Q: What does r2SCAN give for rhombohedral AuNi2Sb2Sn2 in R-3m, rhombohedral?
A: The magnitude of the Au quadrupole coupling constant is 216 MHz and the highest NQR transition frequency for Au is 108 MHz.

Q: What does r2SCAN+rVV10 with HSE06 band edges give for Pm-3m CsPbBr3(110) on R-3m B6P(10-11) (remark: this method missed its lab check)?
A: The valence band offset ΔE_v (positive if lower in B6P) is 0.06 eV and the conduction band offset ΔE_c (positive if lower in B6P) is -2.35 eV.

Q: What does r2SCAN give for ζ-V2O5 in C2/m?
A: The rms displacement of V along the a axis at 298 K is 0.084 Å, the rms displacement of V along the b axis at 298 K is 0.066 Å, the square root of the c-axis mean-square displacement (MSD) of V at 298 K is 0.073 Å, the rms displacement of O along the a axis at 298 K is 0.103 Å, the rms displacement of O along the b axis at 298 K is 0.102 Å and the square root of the c-axis mean-square displacement (MSD) of O at 298 K is 0.097 Å.

Task: estimate the r2SCAN result for the neutral bismuth vacancy in monoclinic Ag3BiSe4 in C2/m, monoclinic (Bi-rich) (remark: ends as Ag on Bi's site beside a vacancy of Ag).
Answer: variation of the total magnetic moment 0.0 Bohr magnetons

Task: estimate the r2SCAN+rVV10 with HSE06 band edges result for the tetragonal Bi2O2Te(112)/hexagonal InN(10-10) interface.
Answer: conduction band offset ΔE_c (positive if lower in InN) 0.65 eV

Q: What does r2SCAN give for orthorhombic CoCrIr2 in Pmm2, orthorhombic?
A: The V_zz at the Co nucleus is 0.22 ×10²¹ V/m².

Task: estimate the r2SCAN result for Ca2AuSn2 in C2/m.
Answer: V_zz at the Au nucleus 17.1 ×10²¹ V/m², η_Q(Au) 0.17, magnitude of the Au quadrupole coupling constant 226 MHz and highest NQR transition frequency for Au 114 MHz

Task: estimate the r2SCAN+rVV10 result for rhombohedral Ba2PtSi in R3m, rhombohedral.
Answer: V_zz at the Pt nucleus 33.4 ×10²¹ V/m² and η_Q(Pt) 0.00

Q: What does r2SCAN give for trigonal CaSr2 in P-3m1, trigonal?
A: The cohesive energy is 1.90 eV/atom, the total DOS at the Fermi energy is 0.42 per eV per atom, the Sommerfeld parameter γ from the bare DOS at E_F is 2.94 mJ/(mol K²) and the density is 2.28 g/cm³.

Task: estimate the r2SCAN result for orthorhombic CuLa in Cmcm, orthorhombic.
Answer: V_zz at the La nucleus 7.09 ×10²¹ V/m², η_Q(La) 0.54, magnitude of the La quadrupole coupling constant 35.3 MHz, highest NQR transition frequency for La 7.34 MHz, V_zz at the Cu nucleus -5.24 ×10²¹ V/m² and η_Q(Cu) 0.37

Task: estimate the r2SCAN result for tetragonal La10O3Sn4 in I4/mmm, tetragonal.
Answer: position of the lowest plasmon resonance 8.72 eV and hyperbolic bandwidth 0.00 eV

Task: estimate the r2SCAN result for CaPtGa4 in Cmcm.
Answer: V_zz at the Pt nucleus 7.83 ×10²¹ V/m² and η_Q(Pt) 0.20

Task: estimate the revTPSS result for orthorhombic ZnSb in Pbca.
Answer: heat of formation 0.04 eV/atom
In experiments on it, the formation enthalpy is -19 kJ/mol (rhombic, 298 K).

Q: What does r2SCAN with spin–orbit coupling give for beta-MnO2 in P42/mnm, tetragonal?
A: The MCA constant is -0.015 MJ/m³ and the anisotropy energy E_ani is -0.0026 meV per magnetic atom.

Task: estimate the G0W0@r2SCAN, plus r2SCAN's shift by spin-orbit coupling result for marcasite-type RuSb2 (on the r2SCAN structure).
Answer: calculated minimum direct energy gap 0.84 eV
In experiments on it, the smallest direct gap is 0.79 eV (orthorhombic marcasite-type, single crystal, along c, infrared reflectivity).

Task: estimate the r2SCAN+rVV10 result for Zn4MnTe5 in I-4.
Answer: square root of the c-axis mean-square displacement (MSD) of Zn at 298 K 0.126 Å, 298 K rms displacement ⟨u_⊥c²⟩^(1/2) of zinc atoms 0.126 Å, square root of the c-axis mean-square displacement (MSD) of Mn at 298 K 0.125 Å, 298 K rms displacement ⟨u_⊥c²⟩^(1/2) of manganese atoms 0.126 Å, square root of the c-axis mean-square displacement (MSD) of Te at 298 K 0.109 Å and 298 K rms displacement ⟨u_⊥c²⟩^(1/2) of tellurium atoms 0.109 Å

Q: What does r2SCAN give for tetragonal AuBaY in P4/nmm, tetragonal?
A: The Fermi-level DOS projected onto Ba 5d orbitals (per eV per Ba atom) is 1.16, the Fermi-level DOS projected onto Y 4d orbitals (per eV per Y atom) is 1.26 and the Fermi-level DOS projected onto Au 5d orbitals (per eV per Au atom) is 0.058.

Q: What does r2SCAN+rVV10 shifted to the HSE06 gap give for orthorhombic AtCrS in Pmmn, orthorhombic?
A: The threshold energy for direct absorption of 10 per micrometer is 1.87 eV.

Q: What does r2SCAN give for orthorhombic Al2Sr3 in Cmmm, orthorhombic?
A: The V_zz at the Al nucleus is -1.46 ×10²¹ V/m², the η_Q(Al) is 0.64, the magnitude of the Al quadrupole coupling constant is 5.18 MHz and the highest NQR transition frequency for Al is 1.45 MHz.

Task: estimate the r2SCAN with spin–orbit coupling result for rhombohedral MnNb2V3 in R-3m, rhombohedral.
Answer: MCA constant -0.21 MJ/m³ and anisotropy energy E_ani -0.12 meV per magnetic atom

Q: What does r2SCAN give for Be4Te3Se in P-4m2?
A: The max. EO coefficient r_ij is 0.32 pm/V, the maximum n³r is 5.35 pm/V and the maximum electro-optic figure of merit n³r/ε (ε along the field) is 0.65 pm/V.

Task: estimate the r2SCAN with spin–orbit coupling result for VIrGa in Cmcm.
Answer: orbital moment μ_L of Ir for b-axis magnetisation 0.017 Bohr magnetons and m_L(Ir) with spins along the c direction 0.022 Bohr magnetons

Q: What does r2SCAN+rVV10 give for monoclinic NH4NaPO3F·H2O in Pc, monoclinic?
A: The rms displacement of Na along the a axis at 298 K is 0.135 Å, the rms displacement of Na along the b axis at 298 K is 0.131 Å, the square root of the c-axis mean-square displacement (MSD) of Na at 298 K is 0.139 Å, the rms displacement of P along the a axis at 298 K is 0.102 Å, the rms displacement of P along the b axis at 298 K is 0.110 Å and the square root of the c-axis mean-square displacement (MSD) of P at 298 K is 0.106 Å.

Q: What does r2SCAN+rVV10 with HSE06 band edges give for P63/mmc MoS2(0001) on P4/nmm BiOF(001) (remark: this method missed its lab check)?
A: The conduction band offset ΔE_c (positive if lower in BiOF) is -0.83 eV.

Task: estimate the r2SCAN+rVV10 result for Hg2TeO4 in C2/c.
Answer: V_zz at the Hg nucleus -60.3 ×10²¹ V/m², η_Q(Hg) 0.05, magnitude of the Hg quadrupole coupling constant 564 MHz and highest NQR transition frequency for Hg 282 MHz

Task: estimate the r2SCAN with spin–orbit coupling result for Ba2FeO3F in P4/nmm.
Answer: m_L(Fe) with spins along the c direction 0.019 Bohr magnetons and Fe orbital magnetic moment (spin quantization axis along [110]) 0.020 Bohr magnetons

Task: estimate the HSE06 with spin–orbit coupling result for In4Se3S in P63mc.
Answer: intrinsic thermopower at 600 K -449 μV K⁻¹ and intrinsic thermopower at 900 K -316 μV K⁻¹

Q: What does r2SCAN give for Ge on Ga's site next to a vacancy of O in β-Ga2O3 in C2/m (remark: Ge_Ga–v_O(+3) is lower with its parts further apart)?
A: The metastable triple donor level (3+/2+) above E_v is 1.69 eV.

Task: estimate the r2SCAN with spin–orbit coupling result for monoclinic Ni2Rh4Zn in C2/m, monoclinic.
Answer: μ_orb of Ni (spins ∥ [1 0 −0.56]) 0.059 Bohr magnetons

Q: What does r2SCAN give for orthorhombic B2NdOs2 in Fddd, orthorhombic?
A: The V_zz at the Os nucleus is 34.1 ×10²¹ V/m², the η_Q(Os) is 0.53, the magnitude of the Os quadrupole coupling constant is 708 MHz and the highest NQR transition frequency for Os is 370 MHz.

Q: What does r2SCAN with spin–orbit coupling give for cubic Pd7Ru in Fm-3m, cubic?
A: The m_L(Ru) with spins along the c direction is 0.131 Bohr magnetons and the orbital moment μ_L of Ru for spins parallel to the a axis is 0.114 Bohr magnetons.

Task: estimate the r2SCAN result for MgSnP2 in I-42d.
Answer: m* (hole polaron) 0.61 m_e